Calculated properties

compound, space group, case, method, remark, result, measured
Mo2Hf4BN, "P-3m1, #164", under an applied pressure of 4 GPa, PBE, -, DOS near EF (about ±0.2 eV) 0.887 states/eV per atom, -
Al3Mn20B6, "Fm-3m, #225", -, PBE, -, mean atomic volume 10.3 A^3/atom, -
ScMgSe2I, "I-4m2, #119", -, PBEsol, -, orientationally averaged effective hole mass (harmonic average) 1.166 m_e; modulus of rigidity (Hill average) 12.46 GPa; aggregate Young's modulus Y (VRH) 34.15 GPa; C11 53.16 GPa; C12 29.32 GPa, -
CuBS2, I-42d, +2.4% biaxial strain in the (001) plane, PBEsol, -, lowest zone-center optical phonon frequency (negative if imaginary) 89.72 cm-1; average ε∞ 8.492; n∞ (orientational average) 2.914, -
wurtzite AlN, -, sheared by +3.38% between the [1-100] and [0001] axes, PBEsol, -, εs 8.6, unstrained AlN (P63mc): static permittivity 8.9 (at 1 GHz)
SnInAg2, "P4/mmm, #123", (001) in-plane biaxial strain of +2%, PBEsol, -, mean atomic volume 20.7 A^3/atom, -
NbTaO5, "I4mm, #107", -, PBEsol, -, electron effective mass m* 0.39 m_e, -
cubic AlLaO3, "Pm-3m, #221", (111) in-plane biaxial strain of -2%, PBE, -, mean atomic volume 10.8 A^3/atom, unstrained AlLaO3 (Pm-3m): volume 11.08 Å³/atom (diffraction)
hexagonal close-packed Ag, -, -, LDA (VWN), -, DOS near EF (about ±0.2 eV) 0.286 states/eV per atom; average Fermi velocity 12.90 10⁵ m/s, -
ZrSe2, "Fm-3m, #225", -, MACE-MPA-0 (machine-learned potential), doubtful: it includes the strain energy of another functional's geometry, formation energy from the elements -1.04 eV per atom, -
MoWS2Se2, "Cm, #8", (100) in-plane biaxial strain of -1%, LDA, -, strain energy 3.122 meV per atom; mean in-plane stress σ∥ (positive = tensile) -2.758 GPa, -
MgZnSe2, P3m1, -, PBE, -, computed minimum vertical band gap 1.552 eV, -